Computed values

Na3Lu2Cl9 (P1)
functional: r2SCAN+rVV10
mean atomic volume: 25.3 Å³ per atom

CrTlO3 (P6_322)
functional: r2SCAN+U
mean atomic volume: 12.5 Å³ per atom

ScCdIn2 (P4/mmm)
functional: DFT (r2SCAN)
mean atomic volume: 21.9 Å³ per atom

TiZr2NaF11 (C2/m)
functional: DFT (r2SCAN)
mean atomic volume: 14.7 Å³ per atom

TlIF6 (R-3m)
functional: DFT (r2SCAN)
mean atomic volume: 17.7 Å³ per atom

ZnK2Te2 (Ibam)
functional: r2SCAN+rVV10
mean atomic volume: 34.7 Å³ per atom

Ti2Na5Sb4 (C2)
functional: DFT (r2SCAN)
mean atomic volume: 29.4 Å³ per atom

gadolinium oxide (Pnma)
functional: DFT (r2SCAN)
mean atomic volume: 13.5 Å³ per atom
experiment: Gd2O3 (Ia-3): volume 15.80 Å³/atom (293 K, diffraction)

GdIn3O6 (P-3m1)
functional: DFT (r2SCAN)
mean atomic volume: 14.0 Å³ per atom

PdBa8P (C2/m), nonmagnetic calculation
functional: DFT (r2SCAN)
mean atomic volume: 55.5 Å³ per atom

dichlorodifluoromethane (Fdd2)
functional: r2SCAN+rVV10
mean atomic volume: 18.8 Å³ per atom

V2Nb2O7F5 (P1)
functional: r2SCAN+rVV10
mean atomic volume: 13.2 Å³ per atom

V4Mn3LaO12 (C2/m)
functional: PBE+U
mean atomic volume: 10.9 Å³ per atom

Pt3CdO6 (Cmmm)
functional: DFT (r2SCAN)
mean atomic volume: 11.8 Å³ per atom

potassium metaantimonate (I2_13)
functional: DFT (r2SCAN)
mean atomic volume: 15.1 Å³ per atom
experiment: KSbO3 (R-3): volume 15.11 Å³/atom (diffraction)

sodium hexafluoroferrate (R-3)
functional: r2SCAN+U
mean atomic volume: 12.8 Å³ per atom
experiment: Na3FeF6 (P21): volume 12.60 Å³/atom (diffraction)

BaSrBi3 (Pnna)
functional: r2SCAN+rVV10
mean atomic volume: 36.8 Å³ per atom

AuSiP (R3m)
functional: DFT (r2SCAN)
mean atomic volume: 20.3 Å³ per atom

La3C4N8I (P2_1/m)
functional: r2SCAN+rVV10
mean atomic volume: 17.5 Å³ per atom

tantalum tetrabromide (C2/m)
functional: r2SCAN+rVV10
mean atomic volume: 28.6 Å³ per atom

CoMnB2 (P2_1/m)
functional: DFT (r2SCAN)
mean atomic volume: 8.0 Å³ per atom

Na2CuBr4 (C2/m)
functional: DFT (r2SCAN)
mean atomic volume: 28.2 Å³ per atom

AlLu3N (Pm-3m)
functional: DFT (r2SCAN)
mean atomic volume: 19.6 Å³ per atom

CrKF5 (Immm)
functional: r2SCAN+U
mean atomic volume: 14.7 Å³ per atom

Sn2Rb2O3 (R-3m)
functional: DFT (r2SCAN)
mean atomic volume: 23.3 Å³ per atom
experiment: volume 23.07 Å³/atom (diffraction)

Os2PrB2 (Fddd)
functional: DFT-PBE
mean atomic volume: 15.4 Å³ per atom

VKCl3 (P6_3/mmc)
functional: r2SCAN+U
mean atomic volume: 25.2 Å³ per atom

Pt3Y2Si (Cmce)
functional: DFT (r2SCAN)
mean atomic volume: 19.2 Å³ per atom

alpha-cobalt metavanadate
functional: r2SCAN+U
mean atomic volume: 11.2 Å³ per atom
experiment: CoV2O6 (C2): volume 11.12 Å³/atom (diffraction)

TaTl3S4 (P6_3)
functional: DFT (r2SCAN)
mean atomic volume: 34.5 Å³ per atom
experiment: TaTl3S4 (I-43m): volume 28.20 Å³/atom (diffraction)

potassium ruthenate (P-62m)
functional: DFT (r2SCAN)
mean atomic volume: 15.7 Å³ per atom

AuCs6SbPo (P-6)
functional: r2SCAN+rVV10
mean atomic volume: 51.2 Å³ per atom